Calculated properties

Calculations on Cu3Ir2Pt (space group P-6m2) with r2SCAN yield a volume of 13.3 A^3/atom. Calculations on In7PAs6 (space group R3m) with r2SCAN yield a unit-cell parameter a of 4.300 Å, a c-axis lattice parameter of 73.70 Å, a density ρ of 5.422 g cm⁻³, a mean nearest-neighbour distance of 2.625 Å, a minimum distance from In to its nearest neighbors of 2.564 Å and a distance from In to its farthest first-shell neighbor of 2.646 Å. With HSE06, we obtain for La3P2Te (space group Immm) a lowest optical-branch frequency at the BZ center (negative for an imaginary mode) of 71.79 cm^-1. Calculations on MoZnO4 (space group P21/c) (-0.5% biaxial strain in the (001) plane) with r²SCAN+D3(BJ) (remark: doubtful: the cell may not be fully relaxed) yield an average high-frequency dielectric constant of 2.315. With LDA, we obtain for Al5InP6 (space group R3) a heat of formation of -0.56 eV atom⁻¹. With vdW-DF3-opt1, we obtain for Au2InSb (space group Pm) (remark: doubtful: it includes the strain energy of another functional's geometry) a heat of formation of -0.12 eV atom⁻¹. With r²SCAN+D3(BJ), we obtain for NbKO3 (space group R-3) a lowest optical-branch frequency at the BZ center (negative for an imaginary mode) of 117.4 cm^-1, an average high-frequency dielectric constant of 3.613, a mean long-wavelength refractive index of 1.901 and a birefringence Δn (ne − no) of -0.321. As measured, NbKO3 (Amm2) has an electronic permittivity of 4.69 and a refractive index of 2.3. As measured, NbKO3 (orthorhombic, Amm2) has a size of the birefringence of 0.1789 (single crystal, at 532 nm). With LDA, we obtain for Sn3CuSr (space group I4mm) a density of states N(E) averaged over approximately EF ± 0.2 eV of 0.293 states/eV per atom. With rVV10, we obtain for CuF3 (space group C2/m) (-1.6% biaxial strain in the (001) plane) (remark: without LO-TO splitting) a highest-frequency Γ mode without LO–TO splitting of 480 cm^-1. With B1WC, we obtain for AlGaBP3 (space group P3m1) a theoretical energy gap of 1.76 eV. Calculations on W3V (space group Immm) with HSE06 (remark: doubtful: it includes the strain energy of another functional's geometry) yield a heat of formation of -0.09 eV atom⁻¹. Calculations on EuOCl (space group R-3m) with PBEsol yield a density ρ of 5.469 g cm⁻³, a mean nearest-neighbour distance of 2.469 Å, a unit-cell parameter a of 3.861 Å and an average nearest-neighbor distance at the 10-coordinate Cl site of 3.352 Å. In experiments on EuOCl (P4/nmm), the density is 6.42 g/cm³. Calculations on Rh2Ru (space group Immm) (on the lattice of Rh2Ni) with vdW-DF-cx yield a density of states N(E) averaged over approximately EF ± 0.2 eV of 0.877 states/eV per atom and an average Fermi velocity of 5.210 10⁵ m/s. Calculations on Al6CuBa (space group P4/mmm) with PBEsol (remark: without LO-TO splitting) yield a highest-frequency Γ mode without LO–TO splitting of 388 cm^-1. With TASK, we obtain for KTaO3 (space group Pm-3m) a theoretical direct band gap of 3.811 eV. In the lab, it shows a smallest direct gap of 4.15 eV (295 K, spectroscopic ellipsometry). Calculations on CaSr2BaTe4 (space group Cmmm) with TASK (remark: doubtful) yield a CBM effective mass of 0.38 m_0.